## Zr2CP (space group P-3m1)
r2SCAN results
Debye characteristic temperature from elastic data: 469.4 K

## half-Heusler SnPtTi (space group F-43m)
PET-OMat-S (machine-learned potential) results
V/N: 20.2 A^3/atom
experimental value: volume = 19.48 Å³/atom (diffraction)